First-principles data

| Formula | Space group | System | Functional | Remark | Result | lab value |
|---|---|---|---|---|---|---|
| TiGe₃N₄O₂ | P1 | - | MACE-MPA-0 (machine-learned potential) | - | transverse speed of sound in a polycrystal 3.082 km/s; elastic Debye temperature 412.9 K | - |
| technetium | - | (0001) slab, approx. thickness 9 Å, Fe instead of the outermost Tc | DFT-PBE | - | net moment 1.44 μB/atom | - |
| MoSSe | Imm2 | sheet, 1 layer | SCAN | - | mean electron mass 0.55 m_e | - |
| LiBO2 | P21/c | (010) surface, 6.6 Å film | DFT-r2SCAN | - | mean distance to the nearest neighbour 1.479 Å; distance between the film's outermost nuclei 4.594 Å; shortest distance between two atoms 1.315 Å | - |
| TlIn₂P₃(11-20) surface | P3m1 | 8.4-Å-thick slab | HSEsol | - | ionization energy 5.56 eV | - |
| RhNiAs | P4/nmm | - | DFT-PBEsol | - | lattice constant a 3.558 Å; lattice constant c 6.112 Å; density 10.15 g/cm³; mean distance to the nearest neighbour 2.356 Å; shortest distance between two atoms 2.353 Å | a = 3.55, c = 6.157 Å (zaccariniite, Cu2Sb type), density = 10.09 g/cm³ (zaccariniite) |
| HfTiS₂Se₂ | - | Bi_Hf in a sheet, doped with 25% bismuth | DFT (LDA) | - | work function 6.11 eV | - |
| molybdenum ditelluride | P2₁/m | two-dimensional crystal, 1L | DFT (LDA) | - | work function 4.70 eV | MoTe2 (1T' (monoclinic), P21/m): work function = 4.5 eV (film, UPS) |
| InGa2AlP4 | C2 | - | DFT-PBE | - | volume 22.5 Å³/atom | - |
| PbSb2O6-type calcium metaantimonate(11-20) surface | P-31m | 10.6-Å-thick slab | PBE+D3(BJ) | doubtful: it includes the strain energy of another functional's geometry | surface energy 1.47 J/m2 | - |
| indium monotelluride | P6₃/mmc | Zn_In, 1 out of 16 | MACE-MPA-0+D3(BJ) (machine-learned potential) | - | substitution energy 0.29 eV | - |
| HfZrTi₂O₈ | P2 | - | DFT-r2SCAN | - | lattice constant a 4.892 Å; lattice constant b 5.173 Å; lattice constant c 5.030 Å | - |
| PtSn₄(110) surface | Ccce | 8.4-Å-thick slab | DFT-r2SCAN | - | calculated band gap 0.00 eV | bulk PtSn4 (orthorhombic PtSn4 type, Ccce): band gap = 0 eV (metallic, no gap) |
| Ge₂Si₃ | C2/m | P_Si (next to 4 Ge), 1 out of 18 | DFT-PBE | doubtful: it includes the strain energy of another functional's geometry | substitution energy 0.36 eV | - |
| rutile germanium dioxide | - | - | DFT (LDA) | - | energy of formation -1.90 eV/atom | formation enthalpy = -580.1 kJ/mol (298.15 K) |
| delafossite CuRhO2 | R-3m | (10-10) surface, 5.3 Å film | SCAN | - | work function 5.06 eV | - |